Computed values

[hybrid DFT (HSE06)] O5 Sb1 V1 (#15): formation energy per atom = -1.86 eV per atom
[PET-OMat-S (machine-learned potential)] YScPdPt (Amm2): cell volume per atom = 20.7 Å³/atom
[DFT-PBEsol] Cu1 La1 Te1 (#187): average DOS within approximately ±0.2 eV of the Fermi level = 0.236 states/eV per atom, direction-averaged Drude plasma frequency = 1.743 eV, unscreened plasma energy in the basal plane = 1.811 eV, Drude ħω_p (c-axis component) = 1.596 eV, direction-averaged resistivity scaling figure of merit (ρ_0λ) = 73.66 10⁻¹⁶ Ω m², product of resistivity and electron mean free path in the ab plane = 74.86 10⁻¹⁶ Ω m²
[DFT (r2SCAN)] Al1 B1 N2 (#115), external pressure of 7.5 GPa: unit-cell edge length a = 2.775 Å, c-axis length = 4.082 Å, crystal density = 3.475 g cm⁻³, mean nearest-neighbour (NN) spacing = 1.680 Å, minimum first-shell distance around B = 1.633 Å, longest B bond length in the first coordination shell = 1.633 Å
[DFT-PBEsol] Al2 Ga1 N4 Sc1 (#8): ε(0) = 32.3
[DFT (r2SCAN)] Ca1 Hf1 Ir2 Zr1 (#119): cell volume per atom = 22.2 Å³/atom
[DFT (r2SCAN)] Sc1 Te2 Tl1 (#160) (remark: doubtful: the gap is so narrow that the bands may be inverted): directional harmonic mean hole mass ⟨1/m_h*⟩⁻¹ = 0.225 m_e
[DFT (r2SCAN)] Br2 Cl1 In2 Rb1 (#139): crystal density = 3.885 g cm⁻³, mean nearest-neighbour (NN) spacing = 3.270 Å, unit-cell edge length a = 4.674 Å, c-axis length = 19.97 Å, mean Rb-site bond distance (CN = 6) = 3.353 Å
[DFT (r2SCAN)] MgHfIrAl (F-43m): lowest q = 0 optical phonon frequency ν_opt (minus sign if imaginary) = 140.3 1/cm, ⟨ε_∞⟩ = 16.42, isotropically averaged refractive index n(λ → ∞) = 4.052, birefringence Δn (n_e − n_o) = 0.000
[mBEEF] Ba2 O6 Sn1 Ti1 (#225): cell volume per atom = 13.5 Å³/atom
[hybrid DFT (HSE06)] C6 Mo1 Si4 Ti1 (#25): formation energy per atom = -0.06 eV per atom
[DFT (r2SCAN)] Ti2Pd2InGa (P-6m2): phonon-induced electrical resistivity parallel to the basal plane at room temperature = 76.46 μΩ-cm, phonon-limited electrical resistivity ρ_c at room temperature = 24.82 μΩ-cm, total EPC strength λ = 0.734, electron MFP at room temperature = 2.852 nm
[r2SCAN-L] ordered ScSe0.75S0.25 (#221): cell volume per atom = 19.7 Å³/atom
[DFT-PBEsol] monoclinic Ga2Se3, (010) in-plane biaxial strain of +3% (remark: doubtful): ε(0) = 12.5
[DFT (r2SCAN)] In2Al3GaP6 (P1): crystal density = 3.552 g cm⁻³, mean nearest-neighbour (NN) spacing = 2.393 Å, unit-cell edge length a = 6.855 Å, b lattice parameter = 6.865 Å, c-axis length = 6.875 Å, mean nearest-neighbour (NN) distance of aluminum for a coordination number of 4 = 2.376 Å
[DFT-PBEsol] Mg1 Nb1 Ti2 (#123): cell volume per atom = 18.0 Å³/atom
[rVV10] ZrSn3S8 (R-3m): incompressibility = 35 GPa
[DSH] Cl6 Sn1 Zn1 (#148): calculated energy band gap = 4.23 eV
[DFT (r2SCAN)] N6 P1 Ta1 Zn4 (#8), at the lattice parameters of Zn4AsPN6 (remark: without LO-TO splitting): highest Γ-point phonon frequency = 950 1/cm
[HSE12s] Cu1 In3 Pd2 (#164) (remark: without LO-TO splitting): highest Γ-point phonon frequency = 150 1/cm
[RPA@r2SCAN] Cr2 Mn1 Ti1 (#216): formation energy per atom = -0.06 eV per atom
[PET-OMat-S (machine-learned potential)] Mg2 N2 Zn1 (#139): lowest q = 0 optical phonon frequency ν_opt (minus sign if imaginary) = 156.3 1/cm
[DFT (r2SCAN)] Na2RhO2F (P-3m1): crystal density = 4.995 g cm⁻³, mean nearest-neighbour (NN) spacing = 2.171 Å, unit-cell edge length a = 3.137 Å, c-axis length = 7.798 Å, mean Na-site bond distance (CN = 6) = 2.316 Å
[vdW-DF3-opt1] Ag1 Cu1 (#129): cell volume per atom = 14.2 Å³/atom
[PBEsol+D3] chalcopyrite CuAlS2 (#122), external pressure of 4 GPa: calculated energy band gap = 1.85 eV [measured: CuAlS2 (I-42d) at ambient pressure: band gap 3.49 eV (300 K, optical)]
[SevenNet-0 (machine-learned potential)] C1 F1 O3 Tl3 (#176): formation energy per atom = -1.33 eV per atom
[DFT (r2SCAN)] weberite-type La3TaO7 (Cmcm), -2% uniaxial strain along [010]: cell volume per atom = 14.8 Å³/atom
[DFT-PBEsol] Ca1 I4 Tl2 (#12), uniaxial strain ε = -3.6% along [010] (remark: without LO-TO splitting): highest Γ-point phonon frequency = 188 1/cm
[DFT-PBEsol] Mg2 Pd3 Sc1 (#123), uniaxial [110] strain of +3%, laterally clamped: average DOS within approximately ±0.2 eV of the Fermi level = 0.471 states/eV per atom, E_strain = 7.958 meV per atom, uniaxial stress (tension positive) = 4.994 GPa
[EAM (force field)] Al1 Cu4 Ti1 (#65): cell volume per atom = 13.9 Å³/atom
[DFT (LDA)] Co2AgSi2 (P4/mbm): average DOS within approximately ±0.2 eV of the Fermi level = 0.320 states/eV per atom
[PET-OMAD-S (machine-learned potential)] Ag2 Ge1 Hg1 S4 (#121): lowest q = 0 optical phonon frequency ν_opt (minus sign if imaginary) = 31.91 1/cm, average lattice thermal conductivity at room temperature = 0.766 W/(m·K), basal-plane (⊥ c) lattice thermal conductivity at room temperature = 0.800 W/(m·K), lattice thermal conductivity κ_L along c at room temperature = 0.699 W/(m·K), average κ_L at room temperature (isotopically pure) = 0.769 W/(m·K)